Crystal & Space group & expt. & Functional & Remark & Result \\
\hline
dhcp La & P63/mmc & - & BEEF-vdW & - & elastic constant C33 53.5 GPa; elastic constant C44 14.0 GPa; elastic constant C66 14.7 GPa \\
Gd-211 (BaGd₂CuO₅) & - & - & PBE0 & - & spin moment per Gd atom 6.88 μB; spin moment per Cu atom 0.71 μB \\
Cs₂Cd₃Te₄ & Ibam & - & LDA & - & ΔEf -0.69 eV per atom \\
beta-BeI₂ & - & BeI2 (phase not stated): formation enthalpy -192.5 kJ/mol (298.15 K) & r²SCAN-L & - & ΔEf -0.63 eV per atom \\
Cd₂Re₂O₇ & Fd3̄m & a = 10.219 Å (cubic pyrochlore, X-ray diffraction) & HSE06+D3 & - & length of lattice vector a 10.149 Å \\
B3 BeTe & - & - & GGA-PBEsol & - & ΔEf -0.35 eV per atom \\
scheelite-type CaMoO₄ & - & - & PBE+D3 & the highest of several in any direction & ωLO(Γ) 892 cm⁻¹ \\
Ba₅(BO₃)₃F & Pnma & volume 16.12 Å³/atom (293 K, diffraction) & LDA & - & mean atomic volume 15.2 Å³ per atom \\